K2Au2SnS4 [P-1] by r2SCAN+D4 -> ΔH_f -0.79 eV atom⁻¹
rhombohedral perovskite cesium germanium iodide by PBE -> ΔH_f -0.85 eV atom⁻¹
thallium vanadium sulfide [I-43m, No. 217] by r2SCAN -> ΔH_f -0.74 eV atom⁻¹
GaZr2 [I4/mcm, No. 140] by MS2 -> ΔH_f -0.54 eV atom⁻¹ [lab value: formation enthalpy -160.2 kJ/mol (powder, high-temperature direct synthesis calorimetry)]
zinc molybdate [P-1, No. 2] by PBE -> ΔH_f -1.83 eV atom⁻¹ [lab value: formation enthalpy -1139.7 kJ/mol]
cobalt tantalate [P4_2/mnm, No. 136] by RPBE -> ΔH_f -2.22 eV atom⁻¹
gadolinium cuprate [I4/mmm, No. 139] by revPBE+D3 -> ΔH_f -2.60 eV atom⁻¹
Mn4Nb2O9 [P-3c1] by BLYP -> ΔH_f -2.14 eV atom⁻¹